DFT results

Task: estimate the DFT (PBEsol) result for AlF6Y in Fm-3m (on the lattice of YGaF6).
Answer: static ε_r 6.0

Task: estimate the DFT (r2SCAN) result for GaKSe2 in C2/c (+1.6% biaxial strain in the (001) plane).
Answer: lattice constant a 8.575 Å, lattice constant b 10.89 Å, unit-cell edge length c 6.291 Å, crystallographic density D_x 3.558 g/cm³, mean nearest-neighbor separation 2.648 Å and minimum first-shell distance around K 3.317 Å

Task: estimate the rMS-RPBEl result for TaAl2 in Cmmm.
Answer: cell volume per atom 16.1 Å^3/atom

Task: estimate the MACE-MPA-0 (machine-learned potential) result for Mg2PdSc in F-43m.
Answer: cell volume per atom 19.4 Å^3/atom

Q: What does OFR2 give for Ag2AuNi in R3m (remark: doubtful: it includes the strain energy of another functional's geometry)?
A: The ΔH_f is 0.13 eV atom⁻¹.

Q: What does Stillinger-Weber (force field) give for ordered Hg0.2Zn0.8Te in I-4m2?
A: The lowest q = 0 optical phonon frequency ν_opt (minus sign if imaginary) is 35.97 cm-1.

Task: estimate the DD-r2SCANH result for Al2GaN3 in Imm2 (+1% biaxial strain in the (001) plane).
Answer: calculated direct band gap 5.241 eV
In the lab, Al2GaN3 (alloy, P63mc) shows a band gap of 4.87 eV (film, optical transmittance and reflectance).

Q: What does rVV10 give for O1-nickel dioxide in P-3m1 (remark: doubtful)?
A: The unit-cell edge length c is 4.282 Å.